First-principles data

Q: What does GW (G₀W₀@PBE) give for 2H-SiC (space group P63mc) (started as wurtzite)?
A: The calculated electronic band gap is 3.2 eV.
As measured, it has a band gap of 3.3 eV (2H).

Task: estimate the DFT-PBEsol result for ReMnAl₂Pb₂ (space group P-4m2).
Answer: E_form 0.2 eV/atom

Q: What does PW91 give for zinc-blende GaSb (space group F-43m) (+1.5% biaxial strain in the (001) plane) (remark: without LO-TO splitting)?
A: The ω_max(Γ) is 209 cm^-1.
In experiments on unstrained GaSb (zinc blende, F-43m), the highest zone-centre phonon is 225.6 cm⁻¹ (Raman scattering).

Task: estimate the DFT-PBE result for MnAuNiIn (space group F-43m) (remark: doubtful: it includes the strain energy of another functional's geometry).
Answer: E_form -0.1 eV/atom

Q: What does PET-OMat-S (machine-learned potential) give for InAlGa2S6 (space group Cm)?
A: The V/N is 21 Å³/atom.

Q: What does DFT-PBEsol give for Cu2NiSn (space group Amm2) (+2% biaxial strain in the (001) plane, other dimensions held)?
A: The average nearest-neighbor distance is 2.582 Å, the shortest Sn nearest-neighbour distance is 2.672 Å and the longest Sn bond length in the first coordination shell is 2.776 Å.

Task: estimate the DFT-PBE result for Na₃HF₂ (space group C2/m) (-1.6% uniaxial strain along [100]).
Answer: lattice parameter along the a axis 10.43 Å, b 4.743 Å, cell length c 6.711 Å, density ρ 2.275 g cm⁻³, average nearest-neighbor distance 2.333 Å and shortest F nearest-neighbour distance 2.321 Å

Q: What does DFT-PBE give for WAu (space group Pm-3m)?
A: The V/N is 17 Å³/atom.